First-principles data

rhombohedral Zr3N2 [#166], uniaxially strained by -1.2% along [1-100]; HSEsol; volume 14 Å³ per atom
monoclinic ordered AgIn0.5Ga0.5SeTe [#5], (001) in-plane biaxial strain of +1%; DFT-r2SCAN; volume 30 Å³ per atom
rhombohedral GaAlTe3 [#161]; DFT (LDA); volume 26 Å³ per atom
α-germanium selenide; rVV10; volume 25 Å³ per atom [measured: volume = 22.57 Å³/atom (diffraction)]
rhombohedral In4AuSb5 [#160]; DFT-r2SCAN; volume 34 Å³ per atom
cubic CoNi7 [#225]; DFT-HSE06; volume 11 Å³ per atom
tetragonal RaNaSF [#129]; DFT-HSE06; volume 24 Å³ per atom
tetragonal Ba2CrTaSO5 [#107]; SevenNet-0 (machine-learned potential) (remark: not the ground state); volume 15 Å³ per atom
black phosphorus [#64], uniaxially strained by -2.25% along [100]; DFT (LDA); volume 18 Å³ per atom [measured: unstrained P (Cmce): volume = 19.03 Å³/atom (293 K, diffraction)]
GaAlB2N4 [Cm], -1.6% biaxial strain in the (100) plane; DFT-PBEsol; volume 8 Å³ per atom
Ag2Te [Cmcm]; PET-OMAD-S (machine-learned potential); volume 25 Å³ per atom [measured: Ag2Te (P21/c): volume = 22.58 Å³/atom (295 K, diffraction)]
AsAt3 [R-3], at 3 GPa; r²SCAN+D3(BJ); volume 35 Å³ per atom
rhombohedral CaB2ZrO6 [#167]; DFT-PBEsol; volume 11 Å³ per atom
tetragonal Zn3S2Te [#119]; DFT-r2SCAN; volume 22 Å³ per atom
TiFeCoSi [F-43m], +1.5% biaxial strain in the (001) plane; LAK; volume 12 Å³ per atom
Na2BaSnO4 [I-42m]; DFT-r2SCAN; volume 16 Å³ per atom
monoclinic Nb2CoIr3 [#12]; PET-OMat-S (machine-learned potential); volume 15 Å³ per atom
hexagonal iron germanide, (10-10) in-plane biaxial strain of +1.5%; DFT-r2SCAN; volume 15 Å³ per atom [measured: unstrained FeGe (P213): volume = 12.89 Å³/atom (diffraction)]
A15 trichromium silicide; r²SCAN-L; volume 11 Å³ per atom [measured: volume = 11.81 Å³/atom (diffraction)]
cubic ordered Ba0.5Ca0.5 [#227]; HISS+SOC; volume 54 Å³ per atom
RbScS2 [P63/mmc]; DFT-PBEsol; volume 23 Å³ per atom [measured: RbScS2 (R-3m): volume = 23.98 Å³/atom (293 K, diffraction)]
In2AlAsSb2 [Imm2]; DFT-r2SCAN; volume 31 Å³ per atom
rhombohedral NaAg2TlCl6 [#146]; DFT-r2SCAN; volume 25 Å³ per atom
Ga2Se2S [Cm], -3% biaxial strain in the (100) plane; rVV10; volume 23 Å³ per atom
tetragonal Na3H2At [#139], (001) in-plane biaxial strain of +2%; PET-MAD-S 1.6+D3(BJ) (machine-learned potential); volume 21 Å³ per atom
Ti3Mn [Immm], at 1.5 GPa; r²SCAN+rVV10; volume 15 Å³ per atom
tetragonal ordered Hg0.2Zn0.8S [#82], (001) in-plane biaxial strain of -0.8%; SevenNet-0 (machine-learned potential); volume 21 Å³ per atom
tetragonal BaRuCoAs2 [#119]; DFT-PBEsol; volume 20 Å³ per atom
Ruddlesden-Popper Ba2SnO4 [I4/mmm]; PET-MAD-S 1.6 (machine-learned potential); volume 16 Å³ per atom [measured: volume = 16.17 Å³/atom (diffraction)]
C2N2 [Pbca], at 3 GPa; r²SCAN+D3(BJ); volume 13 Å³ per atom
Sr2Mg2PdPtSi4 [C222], +1.5% biaxial strain in the (100) plane; DFT-r2SCAN; volume 20 Å³ per atom
monoclinic cadmium metastannate [#11], uniaxially strained by -2.25% along [010]; r²SCAN-L; volume 15 Å³ per atom